Relaxed structures from a DFT study of Re on Ti's site in SrTiO3 (Pm-3m)

They can include metastable forms and reference structures, such as a clean host or a free molecule. Learned potentials proposed many of the starting structures, and made any amorphous part.

A periodic cell (O78ReSr26Ti25, charge -3), relaxed in r2SCAN:
130
Lattice="11.72 3.9067 0 0 11.72 -3.9067 3.9067 0 11.72" pbc="T T T"
O 1.812 7.801 -1.958
O 3.918 9.621 -1.986
Ti 1.946 9.783 -1.953
Ti 9.757 9.773 -1.967
O 2.059 11.687 -1.96
O 5.744 11.702 -1.958
O 7.826 13.532 -1.983
Ti 9.753 13.682 -1.958
Ti 5.844 9.778 -1.945
O 7.818 9.885 -1.925
O 9.899 11.708 -1.947
O 11.716 13.786 -1.928
O 1.982 1.95 -0.033
Sr 3.921 3.929 -0.01
Sr 7.814 3.911 0.002
O 1.913 5.863 -0.005
O 5.88 5.855 -0.005
O 9.727 5.857 -0.004
Sr 3.905 7.809 0.007
Sr 7.816 7.806 0.002
Sr 11.706 7.821 -0.019
O 1.994 9.764 0.005
O 5.828 9.761 -0.006
O 9.8 9.771 0.006
Sr 3.92 11.71 0.018
Sr 7.814 11.728 -0.004
Sr 11.721 11.726 -0.006
O 9.749 13.68 0.004
O 5.991 3.912 1.946
O 3.912 5.746 1.926
O 11.682 5.758 1.937
Ti 9.785 5.853 1.945
O 5.728 7.826 1.947
O 7.809 9.647 1.925
Ti 1.957 9.754 1.945
Ti 9.783 9.756 1.947
O 6.004 11.728 1.935
O 11.726 13.546 1.918
Re 1.953 1.953 1.953
Ti 5.842 1.961 1.961
O 3.945 2.055 1.97
O 1.846 3.939 1.96
O 9.637 3.902 1.96
Ti 1.959 5.843 1.953
Ti 5.875 5.854 1.956
O 7.801 6.003 1.982
O 2.096 7.825 1.96
O 9.883 7.831 1.958
Ti 5.871 9.759 1.968
O 3.913 9.924 1.98
O 11.709 9.913 1.986
O 9.619 11.735 1.957
Ti 9.759 13.663 1.962
O 1.925 1.955 3.938
O 5.901 1.957 3.909
Sr 3.927 3.916 3.912
Sr 7.814 3.902 3.903
Sr 11.706 3.884 3.916
O 1.971 5.871 3.922
O 5.819 5.854 3.905
O 9.777 5.866 3.92
Sr 3.911 7.808 3.898
Sr 7.818 7.807 3.899
Sr 11.707 7.817 3.913
O 5.892 9.767 3.895
O 9.741 9.77 3.91
Sr 3.899 11.729 3.907
Sr 7.807 11.724 3.903
Sr 11.723 11.726 3.905
O 9.816 13.674 3.902
O 13.653 13.669 3.916
O 3.915 1.819 5.84
O 5.711 3.911 5.848
O 7.802 5.71 5.838
Ti 9.779 5.854 5.848
Ti 13.672 5.851 5.838
O 6.011 7.808 5.837
O 3.916 9.62 5.834
O 11.715 9.622 5.84
Ti 13.684 9.752 5.848
Ti 5.852 1.951 5.87
O 7.824 2.117 5.892
O 9.913 3.915 5.862
O 13.534 3.905 5.868
Ti 5.875 5.867 5.868
O 3.9 6.006 5.887
O 11.705 6.01 5.894
O 9.621 7.816 5.858
O 13.812 7.824 5.867
Ti 5.853 9.778 5.871
Ti 9.768 9.766 5.861
O 7.819 9.91 5.879
O 5.724 11.707 5.853
O 9.912 11.717 5.861
O 13.524 11.724 5.882
Ti 9.752 13.682 5.872
Ti 13.658 13.666 5.851
O 11.732 13.822 5.881
O 5.843 1.949 7.803
Sr 3.917 3.896 7.814
Sr 7.809 3.908 7.817
Sr 11.724 3.907 7.809
O 5.881 5.866 7.804
O 9.716 5.859 7.818
O 13.692 5.863 7.823
Sr 3.902 7.818 7.822
Sr 7.811 7.807 7.817
Sr 11.728 7.808 7.816
O 5.844 9.753 7.798
O 9.792 9.763 7.81
O 13.643 9.765 7.824
Sr 7.827 11.715 7.807
Sr 11.716 11.726 7.819
O 9.756 13.667 7.8
O 13.715 13.679 7.815
Sr 15.608 15.617 7.806
O 7.829 1.804 9.731
O 3.901 5.702 9.741
O 11.71 5.697 9.734
Ti 5.863 1.96 9.787
O 3.9 2.087 9.785
O 6.001 3.907 9.759
O 9.622 3.899 9.765
O 13.823 3.901 9.779
Ti 5.857 5.873 9.777
Ti 9.775 5.873 9.759
Ti 13.683 5.86 9.755
O 7.808 5.988 9.803
O 9.914 7.799 9.761
O 13.531 7.805 9.784

A periodic cell (O78ReSr26Ti25, charge +2, atomic moments summing to 0.9 μB), relaxed in r2SCAN:
130
Lattice="11.72 3.9067 0 0 11.72 -3.9067 3.9067 0 11.72" pbc="T T T"
O 1.958 7.821 -1.957
O 5.86 7.823 -1.953
Ti 1.975 9.711 -1.952
O 3.901 9.788 -1.951
Ti 5.869 9.773 -1.954
O 7.811 9.791 -1.953
Ti 9.769 9.771 -1.962
O 1.952 11.739 -1.952
O 5.825 11.741 -1.953
O 9.772 11.732 -1.952
O 7.812 13.697 -1.955
Ti 9.818 13.672 -1.955
O 11.733 13.688 -1.953
O 1.954 1.953 0.016
O 5.818 1.957 0.011
Sr 3.931 3.942 -0.046
Sr 7.811 3.906 -0.025
O 1.955 5.862 -0.004
O 5.86 5.857 0.003
O 9.805 5.859 0.015
Sr 3.914 7.818 -0.002
Sr 7.798 7.828 -0.009
Sr 11.689 7.853 -0.039
O 1.951 9.765 0.003
O 5.859 9.77 0.001
O 9.768 9.763 -0.001
Sr 3.936 11.679 0.038
Sr 7.831 11.705 0.009
Sr 11.712 11.716 0.002
O 9.766 13.678 -0.003
Ti 5.956 1.957 1.944
O 7.806 13.668 1.936
Re 1.953 1.954 1.953
O 3.818 1.953 1.953
O 1.954 3.889 1.95
O 5.813 3.895 1.953
O 9.811 3.918 1.954
O 3.891 5.846 1.952
O 7.812 5.837 1.954
Ti 1.93 5.915 1.953
Ti 5.804 5.86 1.955
Ti 9.668 5.854 1.963
O 11.808 5.86 1.952
O 1.947 7.806 1.956
O 5.854 7.802 1.951
O 9.8 7.792 1.953
O 7.816 9.742 1.953
O 11.725 9.744 1.951
Ti 1.948 9.789 1.956
O 3.903 9.759 1.957
Ti 5.859 9.76 1.962
Ti 9.759 9.76 1.955
O 5.862 11.715 1.952
O 9.768 11.71 1.954
Ti 9.763 13.668 1.956
O 11.715 13.669 1.954
O 13.672 15.625 1.956
O 1.952 1.953 3.889
O 5.822 1.954 3.891
Sr 7.815 3.907 3.931
O 1.953 5.856 3.906
O 5.86 5.852 3.901
O 9.808 5.857 3.894
Sr 3.904 7.827 3.92
Sr 7.798 7.823 3.921
Sr 11.691 7.849 3.948
O 5.862 9.763 3.905
O 9.771 9.76 3.906
Sr 3.907 11.705 3.909
Sr 7.817 11.709 3.897
Sr 11.71 11.729 3.915
O 9.751 13.672 3.908
O 13.663 13.67 3.91
Sr 3.928 3.944 3.95
Sr 11.694 3.872 3.951
O 3.9 1.946 5.845
Ti 5.859 1.949 5.833
O 7.824 5.859 5.843
O 11.734 5.857 5.848
O 5.86 3.902 5.858
O 9.769 3.904 5.86
O 3.91 5.859 5.858
Ti 5.865 5.865 5.862
Ti 9.772 5.861 5.865
Ti 13.674 5.868 5.919
O 5.863 7.811 5.855
O 9.773 7.812 5.858
O 13.677 7.813 5.863
O 3.903 9.768 5.86
Ti 5.86 9.764 5.864
O 7.814 9.766 5.859
Ti 9.767 9.766 5.861
O 11.72 9.767 5.86
Ti 13.675 9.768 5.856
O 5.858 11.72 5.856
O 9.76 11.722 5.861
O 13.671 11.722 5.864
Ti 9.758 13.675 5.855
O 11.708 13.677 5.876
Ti 13.667 13.669 5.857
O 5.851 1.952 7.81
Sr 3.908 3.921 7.81
Sr 7.82 3.912 7.8
Sr 11.711 3.903 7.827
O 5.871 5.865 7.809
O 9.782 5.864 7.811
O 13.682 5.861 7.816
Sr 3.908 7.801 7.8
Sr 7.823 7.805 7.806
Sr 11.718 7.823 7.823
O 5.861 9.771 7.814
O 9.764 9.773 7.814
O 13.672 9.771 7.814
Sr 7.842 11.682 7.771
Sr 11.735 11.71 7.797
O 13.672 13.682 7.818
Sr 15.604 15.587 7.77
Ti 5.858 1.943 9.706
O 3.914 1.959 9.781
O 7.799 1.958 9.777
O 5.86 3.909 9.763
O 9.764 3.911 9.766
O 13.674 3.911 9.767
Ti 5.865 5.838 9.765
O 3.91 5.868 9.763
O 7.818 5.866 9.765
Ti 9.771 5.867 9.766
O 11.728 5.865 9.785
Ti 13.677 5.861 9.792
O 13.672 7.818 9.767

A periodic cell (O36ReSr12Ti11, charge +1, atomic moments summing to 1.9 μB), relaxed in r2SCAN with forces of up to 0.41 eV/Å left:
60
Lattice="3.9067 7.8133 3.9067 3.9067 3.9067 -7.8133 -3.9067 7.8133 -3.9067" pbc="T T T"
Ti 1.94 9.754 -9.767
O -0.027 9.865 -9.788
Re 1.933 13.67 -9.77
Sr 3.857 7.825 -7.84
O 1.916 9.862 -7.811
Sr -0.04 11.709 -7.8
Sr 3.902 11.702 -7.799
O 1.944 13.558 -7.835
Sr 3.902 15.628 -7.792
O 2.038 7.813 -5.952
O 2.032 15.631 -5.968
O 3.906 5.733 -5.851
Ti 1.884 5.857 -5.872
O -0.013 5.965 -5.872
Ti -1.98 9.764 -5.91
Ti 1.927 9.766 -5.872
Ti 5.821 9.773 -5.873
O 3.878 9.891 -5.866
O 3.878 13.569 -5.859
Ti 5.835 13.673 -5.872
O -0.03 9.664 -5.838
O 1.823 11.724 -5.759
Ti 1.928 13.674 -5.813
O 5.731 15.623 -5.754
O 5.715 7.855 -5.748
O 1.934 5.961 -3.917
Sr -0.005 7.803 -3.931
Sr 3.863 7.822 -3.89
O 1.927 9.665 -3.9
O -1.994 9.881 -3.887
O 5.826 9.893 -3.905
Sr -0.011 11.732 -3.929
Sr 3.883 11.725 -3.915
Sr 7.771 11.717 -3.936
O 5.86 13.565 -3.902
O 1.915 13.784 -3.913
Sr 3.888 15.623 -3.908
O 1.949 17.469 -3.899
O 2.038 3.9 -2.055
O -1.852 7.77 -2.074
O 2.038 11.724 -2.066
O -0.021 2.055 -1.961
O -0.017 5.737 -1.952
Ti 1.927 5.86 -1.962
O 3.891 5.963 -1.977
Ti 1.982 9.768 -1.966
Ti 5.861 9.766 -1.984
O -0.043 9.894 -1.963
O 1.82 7.814 -1.859
O 3.873 9.659 -1.939
O -0.019 13.576 -1.937
Ti 1.904 13.672 -1.929
O 5.731 11.714 -1.844
O 1.833 15.621 -1.845
O 1.945 5.769 -0.007
Sr 3.882 7.809 -0.009
O 1.908 9.874 -0.005
Sr 3.887 11.716 -0.004
O 1.942 13.544 -0.003
O 2.036 7.824 1.845

A periodic cell (O78ReSr26Ti25, charge +1, atomic moments summing to 1.9 μB), relaxed in r2SCAN with forces of up to 0.10 eV/Å left:
130
Lattice="11.72 3.9067 0 0 11.72 -3.9067 3.9067 0 11.72" pbc="T T T"
O 5.828 13.653 -3.894
O 7.808 9.794 -1.951
Ti 9.758 9.772 -1.957
O 1.997 11.693 -1.99
O 9.786 11.72 -1.971
Ti 9.785 13.676 -1.953
O 11.711 13.703 -1.951
O 1.919 7.813 -1.921
O 3.906 9.717 -1.947
Ti 1.957 9.75 -1.948
Ti 5.853 9.769 -1.948
O 5.806 11.72 -1.93
O 7.797 13.63 -1.948
O 1.944 1.994 0.031
Sr 3.925 3.933 -0.028
Sr 7.806 3.904 -0.006
O 1.954 5.834 0.002
O 9.791 5.836 0.017
O 5.856 5.879 0.005
Sr 3.902 7.816 0.007
Sr 7.8 7.823 0.002
Sr 11.693 7.844 -0.022
O 5.856 9.746 0.005
O 1.942 9.792 0.008
O 9.761 9.782 0.004
Sr 3.923 11.686 0.029
Sr 7.82 11.708 0.007
Sr 11.713 11.72 0.003
O 9.76 13.657 0.004
Ti 5.907 1.95 1.947
O 5.897 3.907 1.932
O 1.978 7.814 1.933
O 9.813 7.811 1.943
O 5.876 11.721 1.93
Re 1.949 1.952 1.957
O 3.874 2.005 1.955
O 1.9 3.933 1.998
O 9.718 3.904 1.98
O 3.905 5.829 1.96
O 11.744 5.807 1.963
Ti 1.937 5.878 1.957
Ti 5.83 5.855 1.959
O 7.82 5.903 1.956
Ti 9.713 5.86 1.965
O 5.829 7.812 1.983
O 7.809 9.734 1.961
Ti 1.947 9.769 1.958
O 3.9 9.793 1.96
Ti 5.861 9.758 1.965
Ti 9.765 9.762 1.958
O 11.711 9.817 1.956
O 9.722 11.721 1.979
O 11.708 13.648 1.963
Ti 9.756 13.665 1.958
O 1.952 1.915 3.885
O 5.827 1.978 3.899
Sr 3.922 3.934 3.937
Sr 7.809 3.908 3.919
Sr 11.692 3.878 3.942
O 5.861 5.827 3.908
O 9.787 5.875 3.904
Sr 3.9 7.82 3.915
Sr 7.802 7.819 3.918
Sr 11.693 7.84 3.94
O 9.764 9.747 3.913
O 5.855 9.796 3.912
O 13.669 9.807 3.916
Sr 3.901 11.703 3.912
Sr 7.812 11.708 3.902
Sr 11.71 11.723 3.915
O 13.66 13.644 3.916
O 9.742 13.693 3.915
O 3.892 1.93 5.844
Ti 5.855 1.949 5.838
O 9.784 3.905 5.846
O 11.729 5.875 5.845
O 5.872 7.81 5.824
O 13.687 7.811 5.831
O 9.767 11.72 5.849
O 7.797 1.98 5.853
O 5.833 3.904 5.89
O 13.645 3.905 5.895
O 7.818 5.841 5.857
O 3.905 5.874 5.862
Ti 5.86 5.866 5.866
Ti 9.766 5.859 5.868
Ti 13.669 5.858 5.918
O 9.752 7.811 5.88
O 3.899 9.754 5.866
Ti 5.855 9.765 5.87
O 7.809 9.777 5.866
Ti 9.762 9.764 5.864
O 11.715 9.751 5.865
Ti 13.672 9.766 5.858
O 5.842 11.72 5.902
O 13.651 11.722 5.901
Ti 9.755 13.674 5.86
O 11.704 13.69 5.871
Ti 13.664 13.666 5.86
O 5.846 1.921 7.818
Sr 3.905 3.92 7.815
Sr 7.813 3.915 7.808
Sr 11.709 3.899 7.827
O 9.78 5.839 7.815
O 5.863 5.892 7.813
O 13.679 5.885 7.818
Sr 3.903 7.807 7.812
Sr 7.813 7.809 7.816
Sr 11.711 7.822 7.827
O 5.854 9.722 7.813
O 13.67 9.739 7.818
O 9.759 9.786 7.817
Sr 7.829 11.69 7.79
Sr 11.724 11.712 7.807
O 13.663 13.703 7.82
Sr 15.606 15.596 7.79
Ti 5.854 1.951 9.717
O 5.873 3.907 9.738
O 13.688 3.907 9.749
O 9.798 7.811 9.75
O 7.793 1.94 9.791
O 3.911 1.968 9.791
O 9.743 3.907 9.791
O 11.727 5.836 9.784
Ti 5.856 5.859 9.773
O 7.815 5.882 9.768
Ti 9.767 5.868 9.772
Ti 13.672 5.86 9.794
O 13.651 7.81 9.795
O 15.623 9.744 9.77

A periodic cell (O36ReSr12Ti11, charge -1, atomic moments summing to 1.9 μB), relaxed in r2SCAN with forces of up to 0.31 eV/Å left:
60
Lattice="3.9067 7.8133 3.9067 3.9067 3.9067 -7.8133 -3.9067 7.8133 -3.9067" pbc="T T T"
O 1.783 11.648 -9.85
Ti 1.931 9.738 -9.787
Re 1.935 13.643 -9.784
Sr 3.874 7.793 -7.84
O 1.968 9.801 -7.819
Sr -0.047 11.677 -7.815
O 1.9 13.566 -7.784
Ti 1.925 5.831 -5.875
O 3.85 5.986 -5.898
O 1.773 7.781 -5.945
O 3.886 9.596 -5.857
Ti -1.967 9.737 -5.874
Ti 1.938 9.738 -5.88
Ti 5.847 9.733 -5.871
O -0.014 9.886 -5.906
O 5.697 11.694 -5.938
Ti 1.933 13.643 -5.873
Ti 5.843 13.643 -5.874
O 3.889 13.789 -5.898
O 1.786 15.6 -5.931
O 3.888 17.391 -5.854
O 2.075 3.878 -5.8
O -1.818 7.776 -5.818
O 2.076 11.682 -5.789
O -0.019 13.492 -5.839
O -1.935 9.812 -3.965
O 1.952 5.915 -3.919
Sr 0.004 7.768 -3.938
Sr 3.865 7.798 -3.905
O 1.921 9.65 -3.919
O 5.869 9.816 -3.914
Sr 0.004 11.703 -3.932
Sr 3.893 11.697 -3.915
Sr 7.766 11.686 -3.934
O 5.807 13.568 -3.921
O 1.957 13.705 -3.912
Sr 3.877 15.591 -3.927
O 1.917 17.484 -3.927
O 1.795 3.88 -2.053
Ti 1.934 5.829 -1.961
O -0.014 5.965 -1.983
Ti 1.947 9.735 -1.968
Ti 5.845 9.735 -1.968
O 3.895 9.879 -1.998
O 1.796 11.685 -2.042
Ti 1.933 13.645 -1.966
O -0.015 13.8 -1.986
O -1.824 3.867 -1.898
O 2.099 7.781 -1.896
O 0.023 9.579 -1.941
O -1.814 11.729 -1.891
O 3.885 13.496 -1.936
O 1.904 5.766 -0.02
Sr 0.003 7.77 0.002
Sr 3.901 7.79 -0.009
O 1.97 9.807 -0.011
Sr 0.015 11.697 0.001
Sr 3.884 11.681 -0.022
O 1.911 13.559 -0.019
O 3.89 9.586 1.962

A periodic cell (O36ReSr12Ti11, charge -3), relaxed in r2SCAN with forces of up to 0.17 eV/Å left:
60
Lattice="3.9067 7.8133 3.9067 3.9067 3.9067 -7.8133 -3.9067 7.8133 -3.9067" pbc="T T T"
O 1.962 11.681 -9.755
Re 1.96 13.68 -9.759
O 1.96 5.875 -7.81
Sr 0 7.807 -7.805
O 1.97 9.751 -7.801
Sr -0.018 11.704 -7.796
O 1.952 13.687 -7.752
O -0.005 5.89 -5.854
O -1.941 7.82 -5.876
O 0.016 9.785 -5.872
Ti 1.967 9.774 -5.859
O 3.908 9.788 -5.862
O 1.948 11.721 -5.852
Ti 1.948 13.682 -5.883
O 3.899 17.575 -5.858
Ti 1.996 5.867 -5.837
O 3.86 5.863 -5.836
O 1.95 7.828 -5.836
Ti -1.933 9.773 -5.821
O 5.873 11.739 -5.844
O -0.001 13.673 -5.841
O 3.92 13.675 -5.841
O 1.958 15.636 -5.826
O -1.933 9.769 -3.95
O 1.963 1.984 -3.911
O -1.948 5.86 -3.911
O 1.935 5.873 -3.89
Sr 0.016 7.797 -3.925
Sr 3.901 7.842 -3.877
O 1.977 9.772 -3.908
O 5.874 9.784 -3.887
Sr 0.029 11.749 -3.913
Sr 3.914 11.741 -3.89
Sr 7.8 11.715 -3.919
O 1.95 13.654 -3.887
O 0.003 1.966 -1.95
O 1.975 3.921 -1.95
O 1.967 7.814 -1.96
O 3.927 9.748 -1.951
O 0.063 9.78 -1.958
Ti 1.926 9.775 -1.959
Ti 1.964 13.682 -1.951
O 0.013 5.847 -1.932
Ti -1.945 5.894 -1.944
Ti 1.953 5.866 -1.94
Ti 5.862 9.774 -1.941
O 1.988 11.73 -1.944
O 5.841 11.726 -1.945
O 0.022 13.695 -1.935
Sr -0.014 3.916 -0.013
O 1.956 5.884 0.004
Sr 0.029 7.812 0.029
Sr 3.919 7.834 0.006
O 1.967 9.765 0.015
Sr 0.028 11.739 0.028
Sr 3.913 11.713 -0.002
O 1.964 3.961 1.961
Ti 1.96 5.839 1.96
Ti 1.96 9.773 1.961
O 1.956 11.713 1.954

A periodic cell (O36ReSr12Ti11, atomic moments summing to 2.8 μB), relaxed in r2SCAN with forces of up to 0.12 eV/Å left:
60
Lattice="3.9067 7.8133 3.9067 3.9067 3.9067 -7.8133 -3.9067 7.8133 -3.9067" pbc="T T T"
O 0.009 9.842 -9.698
O 2.05 9.661 -7.821
Sr -0.009 11.678 -7.801
O 1.875 13.739 -7.792
O 3.889 5.72 -5.951
O 5.761 7.82 -5.953
O 0.015 9.642 -5.959
O 3.919 13.547 -5.951
Ti 1.958 5.834 -5.871
Ti -1.93 9.743 -5.878
Ti 1.972 9.745 -5.868
O 1.857 11.694 -5.945
Ti 1.97 13.653 -5.857
O 5.768 15.601 -5.939
O 0.012 5.944 -5.791
O 2.069 7.79 -5.794
O 3.918 9.854 -5.794
O 2.065 15.605 -5.779
O 2.04 5.765 -3.911
Sr 0.042 7.774 -3.935
Sr 3.898 7.81 -3.895
O -1.851 9.649 -3.947
O 5.951 9.671 -3.912
O 1.895 9.811 -3.919
Sr 0.04 11.717 -3.936
Sr 3.919 11.7 -3.917
O 2.047 13.564 -3.916
O 5.786 13.722 -3.917
Sr 3.922 15.6 -3.913
O 1.864 15.6 -2.054
O 0.013 5.724 -2.037
Ti -1.932 5.832 -1.954
Ti 1.971 5.838 -1.961
O 1.864 7.788 -2.037
O 3.92 9.636 -2.037
Re -1.94 9.745 -1.963
Ti 1.979 9.749 -1.962
Ti 5.882 9.745 -1.964
O 5.757 11.695 -2.034
O 0.017 13.551 -2.04
Ti 1.964 13.652 -1.956
O 0.01 2.031 -1.88
O 2.072 3.883 -1.884
O 3.916 5.934 -1.873
O -1.827 7.761 -1.876
O 0.044 9.859 -1.879
O 2.081 11.697 -1.893
Sr -0.001 3.901 -0.033
O 1.884 5.92 -0.008
Sr 0.04 7.777 0.014
Sr 3.922 7.795 -0.014
O 2.05 9.672 -0.006
O 5.79 9.829 -0.007
Sr 0.032 11.719 0.012
Sr 3.927 11.699 -0.011
O 1.887 13.722 -0.012
Sr -0.001 15.584 -0.031
Ti 1.964 5.845 1.939
Ti 1.974 9.745 1.944
O 2.07 7.792 2.019

A periodic cell (O78ReSr26Ti25, atomic moments summing to 2.8 μB), relaxed in r2SCAN:
130
Lattice="11.72 3.9067 0 0 11.72 -3.9067 3.9067 0 11.72" pbc="T T T"
O 1.936 7.815 -1.979
O 3.913 9.739 -1.957
Ti 1.955 9.755 -1.953
Ti 5.86 9.769 -1.953
O 7.817 9.778 -1.95
Ti 9.764 9.771 -1.958
O 5.842 11.716 -1.959
O 7.816 13.639 -1.967
Ti 9.771 13.675 -1.955
O 5.88 7.811 -1.949
O 1.988 11.697 -1.929
O 9.786 11.718 -1.944
O 11.72 13.691 -1.949
O 1.982 1.931 -0.024
O 5.853 1.955 -0.002
Sr 3.93 3.929 -0.018
Sr 7.818 3.906 -0.003
O 1.95 5.887 -0.003
O 5.871 5.855 -0.001
O 9.749 5.866 -0.004
Sr 3.912 7.815 0.001
Sr 7.812 7.816 -0.002
Sr 11.701 7.834 -0.02
O 1.96 9.742 0.004
O 5.861 9.775 0
O 9.772 9.758 0.002
Sr 3.932 11.698 0.021
Sr 7.821 11.717 0.003
Sr 11.718 11.722 0
O 9.761 13.679 0.002
O 1.925 3.932 1.93
O 9.735 3.902 1.95
O 3.911 5.845 1.949
O 11.699 5.827 1.933
O 5.846 7.816 1.945
O 1.949 11.718 1.943
O 11.723 13.665 1.945
Re 1.957 1.954 1.954
O 3.936 1.987 1.976
Ti 5.877 1.952 1.954
O 5.898 3.912 1.956
Ti 1.954 5.875 1.954
Ti 5.862 5.86 1.954
O 7.818 5.894 1.967
Ti 9.759 5.859 1.953
O 1.976 7.814 1.981
O 9.791 7.816 1.96
Ti 1.956 9.769 1.953
O 3.911 9.784 1.958
Ti 5.869 9.761 1.959
O 7.815 9.754 1.952
Ti 9.772 9.764 1.955
O 11.718 9.796 1.958
O 5.868 11.721 1.962
O 9.752 11.722 1.951
Ti 9.765 13.67 1.96
O 5.886 1.946 3.912
O 1.93 1.976 3.932
Sr 3.931 3.927 3.925
Sr 7.816 3.909 3.91
Sr 11.7 3.884 3.928
O 1.96 5.846 3.911
O 5.85 5.867 3.906
O 9.78 5.858 3.909
Sr 3.909 7.817 3.91
Sr 7.812 7.813 3.909
Sr 11.706 7.834 3.929
O 5.866 9.751 3.906
O 9.766 9.766 3.909
Sr 3.909 11.72 3.907
Sr 7.815 11.718 3.902
Sr 11.723 11.724 3.911
O 9.79 13.673 3.907
O 13.672 13.686 3.909
O 3.91 1.947 5.844
O 5.853 3.908 5.847
O 5.857 11.716 5.837
Ti 5.861 1.953 5.858
O 7.816 1.966 5.881
O 9.776 3.907 5.862
O 3.909 5.863 5.863
Ti 5.868 5.864 5.864
O 7.814 5.856 5.851
Ti 9.77 5.858 5.859
O 11.716 5.864 5.885
Ti 13.675 5.861 5.872
O 5.866 7.812 5.865
O 9.766 7.813 5.856
O 13.682 7.818 5.885
O 3.909 9.764 5.857
Ti 5.861 9.77 5.865
O 7.817 9.769 5.866
Ti 9.769 9.765 5.861
O 11.722 9.762 5.856
Ti 13.679 9.763 5.857
O 9.771 11.72 5.864
O 13.672 11.722 5.856
Ti 9.765 13.676 5.862
O 11.723 13.679 5.869
Ti 13.67 13.671 5.856
O 5.846 1.969 7.815
Sr 3.912 3.906 7.814
Sr 7.813 3.911 7.809
Sr 11.725 3.906 7.819
O 5.867 5.848 7.812
O 13.695 5.845 7.814
O 9.747 5.861 7.815
Sr 3.91 7.81 7.812
Sr 7.814 7.809 7.813
Sr 11.725 7.813 7.819
O 5.858 9.781 7.811
O 9.772 9.767 7.812
O 13.674 9.783 7.815
Sr 7.833 11.699 7.792
Sr 11.727 11.719 7.81
O 13.689 13.667 7.814
Sr 15.609 15.607 7.794
O 7.821 1.95 9.743
O 11.722 5.848 9.747
O 3.908 1.959 9.784
Ti 5.864 1.954 9.757
O 5.869 3.91 9.78
O 9.762 3.907 9.767
O 13.687 3.906 9.779
O 3.908 5.843 9.765
Ti 5.862 5.862 9.771
O 7.815 5.869 9.779
Ti 9.774 5.866 9.763
Ti 13.679 5.86 9.77
O 13.671 7.813 9.76

A periodic cell (O36ReSr12Ti11, charge +3), relaxed in HSE06 with forces of up to 0.12 eV/Å left:
60
Lattice="3.9067 7.8133 3.9067 3.9067 3.9067 -7.8133 -3.9067 7.8133 -3.9067" pbc="T T T"
O 1.956 7.829 -9.763
O 0.011 9.787 -9.771
Ti 1.976 9.685 -9.743
O 1.954 13.67 -7.909
O 1.966 5.855 -7.816
Sr -0.002 7.813 -7.797
O 1.95 9.791 -7.826
Sr -0.035 11.694 -7.765
Sr 3.934 11.686 -7.784
Ti -1.963 9.757 -5.968
O 1.98 3.906 -5.871
Ti 1.845 5.851 -5.869
O 4.002 5.861 -5.866
O 1.97 7.803 -5.869
O 3.919 9.744 -5.855
O 1.961 11.73 -5.877
O 0.01 13.678 -5.877
O 3.909 13.675 -5.877
Ti 5.858 13.672 -5.86
O 1.965 15.626 -5.889
O -1.965 7.813 -5.832
O -0.011 9.761 -5.844
Ti 1.94 9.765 -5.848
Ti 1.96 13.681 -5.752
Sr 0.033 11.745 -3.954
Sr 0.015 3.906 -3.907
O -1.961 5.88 -3.896
O 1.973 5.855 -3.918
Sr 0.046 7.787 -3.941
Sr 3.859 7.838 -3.873
O 5.866 9.746 -3.918
O 1.933 9.77 -3.896
Sr 3.889 11.719 -3.906
O 1.953 13.682 -3.912
O 1.953 17.57 -3.902
O -1.954 9.769 -3.811
O -0.012 5.882 -1.959
Ti 1.963 5.859 -1.965
O -1.954 7.906 -1.956
Re -1.954 9.766 -1.953
O 3.901 9.774 -1.956
Ti 5.92 9.766 -2.015
O -1.953 11.627 -1.953
O 3.911 13.665 -1.951
O -0.003 1.95 -1.937
O 1.945 3.896 -1.937
O 1.935 7.823 -1.945
O -0.096 9.765 -1.95
Ti 2.059 9.774 -1.945
O 1.926 11.72 -1.943
O -0.012 13.652 -1.95
Ti 1.891 13.672 -1.892
Sr -0.031 3.94 -0.03
O 1.955 5.835 0.012
Sr 3.906 7.812 -0.017
O 1.939 9.769 0.002
Sr 0.036 11.734 0.036
Ti 1.928 5.939 1.929
O 1.95 7.797 1.948
Sr 3.868 7.797 3.869

A periodic cell (O36ReSr12Ti11, charge +2, net moment 1 μB), relaxed in HSE06 with forces of up to 0.14 eV/Å left:
60
Lattice="3.9067 7.8133 3.9067 3.9067 3.9067 -7.8133 -3.9067 7.8133 -3.9067" pbc="T T T"
O 0.014 9.772 -9.768
Re 1.952 13.673 -9.766
O 1.98 5.853 -7.808
O -1.949 9.77 -7.806
O 1.957 9.761 -7.813
Sr -0.016 11.694 -7.773
Sr 3.922 11.69 -7.78
O 1.954 13.677 -7.84
Sr 3.926 15.645 -7.778
O 1.996 3.918 -5.854
Ti 1.846 5.852 -5.864
O 4.018 5.862 -5.864
O 1.98 7.794 -5.861
Ti -1.961 9.761 -5.92
O -0.007 9.751 -5.854
Ti 1.941 9.762 -5.857
Ti 5.837 9.804 -5.874
O 1.952 11.717 -5.854
O 3.907 13.675 -5.857
Ti 5.859 13.672 -5.86
O 1.963 15.639 -5.856
O 3.913 9.758 -5.847
Ti 1.958 13.677 -5.802
Sr 0.01 3.905 -3.896
O 1.98 5.867 -3.922
Sr 0.02 7.788 -3.936
Sr 3.886 7.835 -3.879
O -1.955 9.762 -3.88
O 1.926 9.758 -3.892
O 5.864 9.776 -3.902
Sr 0.016 11.746 -3.947
Sr 3.894 11.72 -3.917
O 1.948 13.67 -3.915
Sr 3.9 15.627 -3.903
O -1.951 3.914 -1.951
O 1.954 3.909 -1.959
O -0.007 5.867 -1.966
Ti 1.964 5.862 -1.957
O 3.912 5.876 -1.959
O -1.954 7.839 -1.955
O 1.926 7.832 -1.953
O -0.112 9.763 -1.951
O 3.905 9.784 -1.953
Ti 5.916 9.766 -1.987
O -1.953 11.693 -1.955
O 1.91 11.708 -1.96
O -0.015 13.667 -1.953
O 3.906 13.654 -1.954
O 1.943 15.613 -1.958
Ti -1.932 5.821 -1.94
Ti 2.059 9.774 -1.949
Ti 1.895 13.673 -1.921
Sr -0.019 3.935 -0.034
O 1.947 5.865 -0.001
Sr 3.912 7.812 -0.003
O 1.926 9.772 -0.006
O 1.947 13.663 -0.005
O 1.949 7.805 1.95
O 3.906 9.765 1.951
Sr 3.884 7.793 3.869
